Task: estimate the GGA-PBE result for Ag substituting for Mg (site 3 of 3) in MgZnO2 (P3m1) (11.1% Ag).
Answer: net spin moment of the cell 0.995 μB and largest spin moment on one atom 0.299 μB

Task: estimate the PBEsol+D3 result for a substitutional P impurity at the Te site in InTe (P63/mmc) (1 of 16 replaced) (remark: doubtful).
Answer: net spin moment of the cell 0.018 μB and largest spin moment on one atom 0.001 μB

Q: What does GGA-PBEsol give for the (100) face of TiO2(B) (C2/m) (11.7 Å slab)?
A: The electron affinity is 4.7 eV.
Measurements on TiO2 (rutile, P42/mnm) find an electron affinity of 4 eV (single crystal, vacuum-reduced n-type, derived using Au work function 4.9 eV, Au Schottky barrier height).

Task: estimate the GGA-PBEsol result for the (001) surface of CoPtAl2 (P21) (14.2 Å film).
Answer: magnetic moment 0.1 μB/atom

Task: estimate the GGA-PBE result for a BeTiB(11-20) slab (P-6m2) (6.6 Å slab).
Answer: work function 4.2 eV

Q: What does MACE-MPA-0 (machine-learned potential) give for ordered NiGe0.5Si0.5 (P21)?
A: The bulk modulus is 157 GPa.

Task: estimate the r²SCAN result for a substitutional La impurity at the Ac site in Ac2ZnPb (Fm-3m) (1 of 16 replaced).
Answer: substitution energy -0.1 eV

Q: What does GGA-PBEsol give for the (0001) surface of corundum-type In2O3 (R-3c) (4.9 Å film)?
A: The electron affinity is 4.4 eV.
In the lab, In2O3 (Ia-3) shows an electron affinity of 4.5 eV.

Q: What does r²SCAN give for a 2D sheet of Hf3S4Se2 (Cm) (number of layers: 1)?
A: The electron affinity is 5.0 eV.

Q: What does GGA-PBE give for K5Cl3Br2 (C2/m)?
A: The lowest optical phonon at the zone centre (negative if imaginary) is 52.11 cm⁻¹.

Q: What does r²SCAN give for tetragonal Zr2Fe?
A: The volume is 19 Å³/atom.
In the lab, Zr2Fe (I4/mcm) shows a volume of 19.01 Å³/atom (diffraction).

Task: estimate the r²SCAN0 result for Li2TaSbO6 (R3).
Answer: calculated widest gap near the Fermi level 5.958 eV and calculated gap between filled and empty levels 5.958 eV

Q: What does PBE0@PBE give for the (110) surface of AlN (F-43m) (10.9 Å film)?
A: The calculated band gap is 4.5 eV.
In experiments on bulk AlN (zinc blende, F-43m), the band gap is 5.34 eV (indirect).

Q: What does HSE06@PBE give for a 2D sheet of Sn2SiGeS8?
A: The ionization potential is 7.0 eV.

Task: estimate the GGA-PBEsol result for Al substituting for Si (6-fold site) in Ge2SiN4 (R3m) (1 in 4) (remark: doubtful: the moment doesn't fit the electron count, so bands are partly filled on this k-mesh).
Answer: calculated widest gap near the Fermi level 1.857 eV and calculated gap between filled and empty levels 0.000 eV

Q: What does GGA-PBEsol give for an ordered Hf0.5Zr0.5(11-20) slab (P-6m2) (9.7 Å slab) (remark: doubtful)?
A: The density of states within about 0.2 eV of the Fermi level is 0.919 states/eV per atom.

Q: What does r²SCAN give for a sheet of In3Al3Se4Te2?
A: The electron effective mass is 0.27 m_e.

Task: estimate the PBEsol+SOC result for the (111) surface of fluorite-type PtAl2 (Fm-3m) (13.6 Å film).
Answer: calculated band gap 0.0 eV
Experiment gives bulk PtAl2 (Fm-3m) a band gap of 0 eV (a metal, no gap).

Task: estimate the rigid-ion Morse (force field) result for an Al2GeSiO7(010) slab (Cm) (11.8 Å slab).
Answer: surface energy 2.5 J/m2

Task: estimate the PBE0@PBE result for a sheet of Mo3WS4Te4 (remark: doubtful).
Answer: electron affinity 4.2 eV

Q: What does GGA-PBEsol give for a substitutional Cl impurity at the S site (site 3 of 3) in KLaSiS4 (P21/m) (Cl doping level: 12.5%)?
A: The net spin moment of the cell is 1 μB and the largest spin moment on one atom is 0.178 μB.

Q: What does r²SCAN+D3(BJ) give for tetragonal BaSnF4?
A: The lattice constant a is 4.320 Å and the lattice constant c is 10.81 Å.
When it is measured, a = 4.356, c = 11.289 Å (tetragonal).

Task: estimate the r²SCAN result for a substitutional P impurity at the Si site in PbSiGe2 (Pmm2) (P doping level: 12.5%) (remark: doubtful).
Answer: density of states within about 0.4 eV of the Fermi level 0.137 states/eV per atom

Q: What does PET-OMAD-S (machine-learned potential) give for In5GaBAlP8 (Pm)?
A: The formation energy is -0.2 eV/atom.

Task: estimate the GGA-PBEsol result for ScSiGeNbO8 (I-4m2).
Answer: mean electronic relative permittivity 4.866, long-wavelength refractive index (mean over directions) 2.206 and birefringence (extraordinary less ordinary index) 0.076

Task: estimate the GGA-PBEsol result for SnGeSeTe (R3m).
Answer: elastic constant C33 55.83 GPa, elastic constant C44 40.03 GPa, Poisson's ratio (Hill average) 0.227, longitudinal speed of sound in a polycrystal 3.669 km/s, transverse speed of sound in a polycrystal 2.180 km/s and elastic Debye temperature 241.4 K

Task: estimate the GGA-PBEsol result for β-SrSi2 (I41/amd).
Answer: volume 22 Å³/atom
In the lab, it shows a volume of 22.63 Å³/atom (diffraction).

Q: What does GGA-PBE give for a substitutional Zn impurity at the Tl site in LiCa2Tl (Fm-3m) (1 of 8 replaced)?
A: The density of states within about 0.4 eV of the Fermi level is 0.572 states/eV per atom.

Task: estimate the GGA-PBE result for Ag2CuAl2 (Immm).
Answer: density of states within about 0.2 eV of the Fermi level 0.294 states/eV per atom, shear modulus (Hill average) 38.60 GPa, Young's modulus (Hill average) 102.2 GPa, Poisson's ratio (Hill average) 0.324, longitudinal speed of sound in a polycrystal 4.613 km/s and transverse speed of sound in a polycrystal 2.355 km/s

Q: What does r²SCAN give for a substitutional Si impurity at the Al site (site 1 of 2) in ordered Sc0.5Al0.5N (Cm) (1 of 9 replaced)?
A: The lattice constant a is 5.893 Å, the lattice constant b is 10.15 Å, the lattice constant c is 4.782 Å, the mean distance from the doped site to its 4 nearest neighbours is 1.751 Å and the change in volume per atom is -1.643 %.

Q: What does GGA-PBEsol give for Na2CeYSe4 (C2/m)?
A: The formation energy is -1.6 eV/atom.

Q: What does PET-OMat-S+D3(BJ) (machine-learned potential) give for Si substituting for Ga in In2GaAlSb4 (Pmm2) (1 in 4)?
A: The substitution energy is 1.0 eV.